According to hybrid DFT (HSE06), InAl$_7$N$_2$Sb$_6$ [Pmm2] (with the lattice vectors of InAl$_7$N$_2$As$_6$) has a calculated band gap of 0.00 eV.

At the HSEsol level, Heusler TiFe$_2$Sn [Fm$\bar{3}$m] shows a calculated band gap of 1.51 eV.

At the DFT (PBEsol) level, BaRu2Ga5 [Immm] (+0.5% biaxial strain in the (001) plane) shows a calculated band gap of 0.00 eV.

According to GW (G₀W₀@HSE06), C$_{20}$H$_{20}$S$_2$ [P$\bar{1}$] (2 GPa) has a calculated band gap of 4.47 eV.

At the mBEEF level, Pd$_2$CuAl$_4$ [R$\bar{3}$m] shows a calculated band gap of 0.00 eV.

According to hybrid DFT (HSE06), silver tantalate [C2/m] (3 GPa) has a calculated band gap of 3.31 eV.

According to DFT (LDA), TaV2C2 [Cmc21] has a calculated band gap of 0.00 eV.

At the OFR2 level, Ni3C [Pnma] shows a calculated band gap of 0.00 eV.

According to SCAN+rVV10, Nb$_5$Mn$_3$ [P4/mmm] has a calculated band gap of 0.00 eV.

At the DFT (LDA) level, Ba2In2O5 [Ima2] (+2% uniaxial strain along [010], other dimensions held) shows a calculated band gap of 0.85 eV. When Ba2In2O5 (Ima2) is measured, the optical gap is 2.94 eV (at an unstated temperature, by diffuse reflectance spectroscopy, on a polycrystal).

At the AM05 level, K4CuAgSbBi [Cm] (+1.5% uniaxial strain along [001], other dimensions held) shows a calculated band gap of 0.90 eV.

According to hybrid DFT (HSE06), PbHfSe$_3$ [Pm$\bar{3}$m] has a calculated band gap of 0.66 eV.